According to DFT (r2SCAN), YRe2GeC (space group Cmcm, no. 63) has a crystal density of 11.29 g/cm^3, an average nearest-neighbour interatomic distance of 2.213 Å, a lattice constant a of 3.982 Å, a cell parameter along the b axis of 10.86 Å, a unit-cell parameter c of 7.430 Å and an average distance from Ge to its 6 nearest neighbors of 2.524 Å. At the optB86b-vdW level, a freestanding sheet of W2MoS3Se3 (space group Cm, no. 8) (thickness of 2 layers) (remark: doubtful) shows a conduction band minimum below the vacuum level of 3.8 eV. At the DFT (PBEsol) level, a (100)-oriented surface of ordered Ta0.5Nb0.5Te4 (space group P422, no. 89) (13.0-Å-thick slab) shows a surface energy per unit area of 0.2 J/m². At the DFT (r2SCAN) level, M'-lutetium orthotantalate shows a static dielectric constant ε0 of 18. Measurements on it find a static permittivity of 16.2 (M'-type fergusonite, P2/a, ceramic, 300 K, infrared reflectivity fit). At the r²SCAN+D3(BJ) level, a (001)-oriented surface of alpha-aluminium (22.1-Å-thick slab) shows a workfunction of 4.4 eV. In the lab, it shows a work function of 4.41 eV (fcc, (001) face). According to DFT (PBEsol), Ge3C5 (space group P-43m) has a hole effective mass mh* harmonically averaged over directions of 0.527 m_e. At the DFT (PBE) level, a (100)-oriented surface of ordered Zr0.5Ti0.5O2 (space group Pmma, no. 51) (7.8-Å-thick slab) shows an IP of 6.5 eV. At the vdW-DF2 level, a freestanding sheet of NbMoSe4 (space group Pmmn, no. 59) (1L nanosheet) shows a N(E) within ~0.2 eV of EF of 0.710 states/eV per atom. According to DFT (r2SCAN), a neutral potassium vacancy (V_K) in KSnP (space group P63mc, no. 186) (24 atoms/cell) has a computed largest energy gap near the Fermi level of 1.191 eV and a computed occupied-unoccupied gap of 0.000 eV. According to DFT (PBE), InAl2N3 (space group Pm, no. 6) has a V/N of 12 Å^3/atom. At the PET-OMAD-S (machine-learned potential) level, Ta2VC3 (space group Immm, no. 71) shows an enthalpy of formation of -0.6 eV/atom. According to DFT (PBEsol), a (0001) film of TaSi2 (about 9 Å thick, with Sn for the outermost Si) has a N(E) within ~0.2 eV of EF of 0.704 states/eV per atom. According to rev-vdW-DF2, a freestanding sheet of orthorhombic germanium(II) selenide (thickness of 3 layers) has a conduction band minimum below the vacuum level of 3.8 eV. Measurements on GeSe (Pnma) find an electron affinity of 4.27 eV (ionisation energy less the band gap). At the DFT (PBEsol) level, the (11-20) surface of CoNi (space group P-6m2) (4.9 Å film) shows a N(E) within ~0.2 eV of EF of 1.430 states/eV per atom, a spin polarisation near the Fermi level of -76.06 % and a largest local spin magnetic moment μ_spin of 1.978 Bohr magnetons. According to r²SCAN+D3(BJ)-ATM, Cs3K9In2As6 (space group Pm, no. 6) (remark: doubtful: it includes the strain energy of another functional's geometry) has an excess enthalpy over a mechanical mixture of P21/m Cs6InAs3 and P21/m K6InAs3 of 14.14 meV/atom. At the DFT (PBE) level, a neutral titanium vacancy (V_Ti) in Heusler TiNi2Al (supercell size: 32 atoms, reference: pure elements) shows a formation energy E_f of 2.6 eV. According to PBE+D3(BJ), a neutral selenium vacancy (V_Se) (site 2 of 4) in ordered In0.25Ga0.75Se (space group P3m1, no. 156) (supercell size: 32 atoms, reference: pure elements) has a formation energy E_f of 3.1 eV. At the WC level, a neutral scandium vacancy (V_Sc) in ScInO3 (space group P63/mmc, no. 194) (30 atoms/cell) shows a net magnetic moment of the simulation cell (spin only) of 3 Bohr magnetons and a largest local spin magnetic moment μ_spin of 0.481 Bohr magnetons. At the DFT (r2SCAN) level, ScInN2 (space group P4/mmm) shows a θD from the mean sound velocity of 637.3 K. At the SevenNet-l3i5 (machine-learned potential) level, indium on the mercury site (In_Hg) in defect chalcopyrite mercury gallium sulfide (space group I-4, no. 82) (sublattice concentration 1/5) shows a substitutional energy of -0.8 eV. According to DFT (r2SCAN), CaC2-type barium dioxide has a lattice constant a of 3.810 Å, a unit-cell parameter c of 6.858 Å, a crystal density of 5.648 g/cm^3, an average nearest-neighbour interatomic distance of 1.883 Å and a minimum interatomic distance of 1.480 Å. Experimentally, it has a = 5.351 Å (tetragonal) and a density of 5.43 g/cm³ (tetragonal). At the DFT-LDA level, Al4PAs2Sb (space group Cmmm, no. 65) shows a N(E) within ~0.4 eV of EF of 0.363 states/eV per atom. At the DFT (PBE) level, a neutral tin vacancy (V_Sn) (3-fold site) in Mg2Sn2As3 (space group R3m, no. 160) (28 atoms/cell) shows an average outward relaxation of the first-neighbor shell around the defect of -0.220 Å and a displacement d_max of the most displaced host atom of 1.398 Å. According to DFT (PBE), a neutral tin vacancy (V_Sn) (site 1 of 3) in ordered Sn1.5Ge1.5N4 (space group Pm, no. 6) (28 atoms/cell) has an average outward relaxation of the first-neighbor shell around the defect of 0.047 Å and a displacement d_max of the most displaced host atom of 0.435 Å.